Calculated properties

Crystal, Space group, Case, Functional, Remark, Result, measured
Pd3CuZn2, P4/mmm, "neutral Zn-on-Pd antisite (next to 4 Cu, 6 Pd and 4 Zn), 24-atom cell", DFT (r2SCAN), -, mean outward displacement of first-shell atoms from the defect site -0.006 Å; largest host-atom relaxation distance 0.077 Å, -
FePtCu3, Cm, -, DFT (PBEsol), -, net magnetization 0.58 μB/atom, -
RhAuSn2, P-3m1, "(10-10) surface, 10.8 Å film", vdW-DF3-opt2, doubtful: it includes the strain energy of another functional's geometry, surface formation energy 1.03 J m-2, -
Sc2IrO6, P4_2/mnm, "neutral F interstitial (F(i)), supercell of 36 atoms", hybrid DFT (HSE06), "doubtful: the run may have ended in a false, metastable or unconverged electronic or spin state", DOS within ~0.4 eV of EF 0.235 states/eV per atom, -
MgLa2GeO6, R-3, "Ir substituting for Mg, 1 in 4", MACE-MPA-0 (machine-learned potential), -, substitutional energy 6.41 eV, -
TiSn3S4Se4, Pm, "neutral interstitial S (S(i)), 24-atom simulation cell, with respect to the elemental phases", rVV10, -, defect formation enthalpy ΔHf 0.60 eV, -
Ga7As4Sb3, P1, "Sb-site Se (Se(Sb)) (site 1 of 3), 1/6 substitution", hybrid DFT (HSE06), -, theoretical energy gap between occupied and unoccupied states 0.000 eV, -
Li2ZrF6 (11-20) surface, P-31m, 10.0 Å thin film, hybrid DFT (HSE06), -, mean nearest-neighbour distance 1.938 Å; extent of the slab's atomic coordinates along the surface normal 8.889 Å; smallest interatomic separation 1.892 Å, -
Rh3Co4 (11-20) surface, R-3m, 3.9 Å thin film, GAM, doubtful: it includes the strain energy of another functional's geometry, surface formation energy 2.26 J m-2, -
Hf6ZnSn2 (10-10) surface, P-62m, 19.8 Å thin film, MS1, -, DOS within ~0.2 eV of EF 0.936 states/eV per atom, -
Li2CaI4 (010) surface, C2/m, 11.4 Å thin film, DFT (PBEsol), -, ionization energy 5.83 eV, -
baddeleyite (ZrO2), -, "(110) surface, 7.3 Å thin film", optB88-vdW, -, theoretical minimum direct band gap 3.925 eV, "bulk ZrO2 (monoclinic, P21/c): smallest direct gap = 5.3 eV (electron energy loss spectroscopy)"